Crystal & Space group & Case & Functional & Remark & Result & observed \\
\hline
GaP & R-3m & - & revPBE & doubtful: it includes the strain energy of another functional's geometry & energy relative to the zinc blende structure 134.4 meV/atom & - \\
nevskite (BiSe) & - & biaxially strained by +1% in the (0001) plane & PBE+D3(BJ) & - & lattice constant a 4.259 Å; lattice constant c 22.34 Å; density 8.172 g/cm³; mean distance to the nearest neighbour 2.941 Å; shortest distance from Se to its first shell of neighbours 2.878 Å; longest distance from Se to its first shell of neighbours 3.095 Å & unstrained BiSe (P-3m1): a = 4.15, c = 22.84 Å (X-ray diffraction); unstrained BiSe (hexagonal, P-3m1): density = 8.4 g/cm³ \\
GaAlN$_2$ & P3m1, No. 156 & - & DFT (PBE) & - & shear modulus (Hill average) 112.1 GPa; Young's modulus (Hill average) 279.4 GPa; elastic constant C11 348.9 GPa; elastic constant C12 119.7 GPa; elastic constant C13 86.25 GPa & - \\
FeMnBr$_4$ & - & 2D sheet & PBEsol+U & - & net moment 1.50 μB per atom & - \\
Ga$_2$In$_2$Se$_3$Te & - & 2D sheet, biaxially strained in plane by +3% & HSE06@PBE & doubtful & ionization potential 5.94 eV & - \\
Hg$_2$SSe & Pmn2$_1$, No. 31 & - & PET-OMat-S (machine-learned potential) & - & energy relative to the Cm order -0.502 meV/atom & - \\
Heusler Co2MnSi & Fm-3m & - & DFT (PBE) & - & density of states within about 0.2 eV of the Fermi level 0.311 states/eV per atom; mean Fermi velocity 5.070 10⁵ m/s; spin polarisation near the Fermi level 99.87 %; shear modulus (Hill average) 109.5 GPa; Young's modulus (Hill average) 281.9 GPa; elastic constant C11 317.0 GPa & - \\
MnErKO$_4$ & P4/nmm, No. 129 & - & PBE+U & 4f levels left out & theoretical gap between filled and empty bands at the mesh's k-points, which can be wider than the band gap (0 if under 0.1 eV) 0.00 eV & - \\